[HSE06] BiTeI in P3m1: formation enthalpy = -0.40 eV/atom; vs lab value: formation enthalpy -82.58 kJ/mol (298 K, EMF data of Aliev and Babanly 2008)
[BEEF-vdW, with its ensemble's spread] α-Li3N: formation enthalpy = -0.39 eV/atom; vs lab value: formation enthalpy -164 kJ/mol
[rVV10] TiBe12 in I4/mmm: K0 = 131 GPa; vs lab value: bulk modulus 117 GPa (D2b)
[r²SCAN] Cu: elastic constant C33 = 202 GPa, elastic constant C44 = 91.5 GPa, elastic constant C66 = 91.5 GPa; vs lab value: C44 75 GPa (cubic, single crystal, 298 K), C66 75.2 GPa (single crystal)
[AM05] IrSi3 in P63mc: net magnetic moment μ = 0.00 μB per atom
[PBE] B2 ZrRu in Pm-3m: unit-cell parameter a = 3.269 Å; vs lab value: a = 3.25 Å (diffraction)
[HSE06] RbOs2O6 in Fd-3m: volume = 14.3 Å3/atom; vs lab value: volume 14.34 Å³/atom (2 K, diffraction)
[optB88-vdW] cubic Lu2O3: K0 = 156 GPa; vs lab value: bulk modulus 161 GPa (powder, sonic resonance)